| formula | space group | case | method | remark | result | experiment |
|---|---|---|---|---|---|---|
| Sr3Zn2Sn4 | C2/m | - | HISS | - | computed band gap 0.00 eV | - |
| CdPb3SeTe3 | Amm2 | (010)-oriented surface, 8.8 Å thin film | DFT-PBEsol | - | surface energy 0.37 J/m2 | - |
| Sr3Au2Sn | P4/mmm | (110) surface, 10.7 Å film | DFT-r2SCAN | - | density of states within about 0.2 eV of the Fermi level 0.543 states/eV per atom | - |
| D011 Al3Ni | - | (001)-oriented surface, 4.8 Å thin film | SevenNet-0 (machine-learned potential) | - | surface energy 0.85 J/m2 | - |
| Cr2O6Re | P4_2/mnm | (100)-oriented surface, 9.0 Å thin film | HISS | - | net moment 0.67 μB/atom | - |
| GaIO6Pb | P312 | (11-20)-oriented surface, 7.8 Å thin film | HSEsol | - | computed smallest direct gap 3.441 eV | - |
| AlMo3NbW | Cm | - | HSE12s | - | computed band gap 0.00 eV | - |
| AlCuGaLiSe4 | I-4 | - | DFT-HSE06 | - | energy of mixing from LiCuAl2Se4 and LiCuGa2Se4 in the I-42m structure 0.852 meV/atom | - |
| CoFe4Ga | Cm | - | DFT-HSE06 | - | density of states within about 0.4 eV of the Fermi level 0.287 states/eV per atom; spin polarisation near the Fermi level -17.00 %; largest spin moment on one atom 3.125 μB | - |
| In3ScTi3 | P6_3/m | - | DFT-PBEsol | - | volume 19.4 Å³/atom | - |
| Ag5Al | P-62m | (10-10) surface, 4.3 Å film | HSEsol | doubtful | work function 4.25 eV | - |
| Cu7NiZn4 | P-1 | Pt substitutional on Cu (next to 7 Cu, 2 Ni and 3 Zn), 1-in-14 replacement | r2SCAN+rVV10 | - | density of states within about 0.4 eV of the Fermi level 0.348 states/eV per atom | - |
| SbSr4Te3 | Pm-3m | - | DFT-r2SCAN | - | lattice constant a 6.712 Å | - |
| CN4Nb2Ti3 | I4mm | - | r2SCAN+SOC | - | density of states within about 0.4 eV of the Fermi level 0.390 states/eV per atom | - |
| S2Zr | Fd-3m | (001)-oriented surface, 12.9 Å thin film | rev-vdW-DF2 | - | ionization energy 6.01 eV | S2Zr (P-3m1): ionisation energy 6.9 eV (single crystal, (001) face, photoemission threshold) |
| Ge5Sn | P-4m2 | P substitutional on Ge (site 3 of 6), 1-in-20 replacement | DFT-r2SCAN | - | lattice constant a 4.136 Å; lattice constant c 17.35 Å; mean distance from the doped site to its 4 nearest neighbours 2.442 Å; change in volume per atom -0.127 % | - |
| AsIn2P | Cm | Fe substitutional on In (site 1 of 8), 1-in-16 replacement | r2SCAN+rVV10 | doubtful: it includes the strain energy of another functional's geometry | substitution energy 1.45 eV | - |
| Mg5SSe4 | Immm | (010)-oriented surface, 8.1 Å thin film | DFT-HSE06 | - | computed band gap 2.74 eV | - |
| Al3Ru2 | I4/mmm | Ge substitutional on Ru, 1-in-10 replacement | r2SCAN-L | doubtful: it includes the strain energy of another functional's geometry | substitution energy 2.79 eV | - |
| FeGa | R-3m | - | DFT-r2SCAN | - | density of states within about 0.4 eV of the Fermi level 0.442 states/eV per atom; spin polarisation near the Fermi level -58.94 %; largest spin moment on one atom 2.709 μB | - |
| B4Nb3 | Immm | - | r2SCAN+rVV10 | - | energy of formation -0.86 eV/atom | - |
| BaFeSi3 | I4mm | (100) surface, 8.5 Å film | HISS | - | computed band gap 0.00 eV | - |
| C3Hf2Ta2 | P-1 | neutral Ta antisite on the Hf site, 35-atom host supercell | DFT-HSE06 | - | density of states within about 0.4 eV of the Fermi level 0.237 states/eV per atom | - |
| BiIr4O12Y | C2/m | - | MACE-MPA-0 (machine-learned potential) | - | transverse speed of sound in a polycrystal 2.225 km/s; elastic Debye temperature 316.0 K | - |
| Cu3NiSi2Sr2 | P3m1 | (11-20)-oriented surface, 6.1 Å thin film | DFT-HSE06 | doubtful: it includes the strain energy of another functional's geometry | surface energy 1.11 J/m2 | - |
| CuSb2U | P4/nmm | (101)-oriented surface, 7.8 Å thin film | DFT-HSE06 | - | work function 4.57 eV | - |
| Al3As3Ga2Sb2 | Imm2 | (100)-oriented surface, 4.1 Å thin film | DFT-HSE06 | - | computed band gap 1.66 eV | - |
| MnV10 | C2/m | (001)-oriented surface, 4.9 Å thin film | r2SCAN+rVV10 | doubtful | surface energy 2.87 J/m2 | - |
| HfPtRhZn | I-4m2 | neutral Pt antisite on the Zn site, pure-element reservoirs, 32-atom supercell | DFT-HSE06 | doubtful: it includes the strain energy of another functional's geometry | defect formation energy -0.22 eV | - |
| Ba3ZrRu2O9 | P63/mmc | - | MS0 | - | density of states within about 0.4 eV of the Fermi level 0.439 states/eV per atom | - |
| hexagonal B2V | - | - | r2SCAN-L | - | density of states within about 0.4 eV of the Fermi level 0.402 states/eV per atom | - |
| In6La5Y | Immm | - | WC | - | density of states within about 0.4 eV of the Fermi level 0.753 states/eV per atom | - |